First-principles data

| crystal | symmetry | system | experiment | functional | result |
|---|---|---|---|---|---|
| rhombohedral Cd4ZnO5 | #160 | at a pressure of 8 GPa | Cd0.8Zn0.2O (alloy, Fm-3m): optical gap = 2.52 eV (film, Optical gap) | HSE06 | computed lowest direct bandgap 1.014 eV |
| orthorhombic Sc4As3S | #65 | at the lattice parameters of Sc4P3S | - | HSE06 | computed band-gap energy 0.0 eV |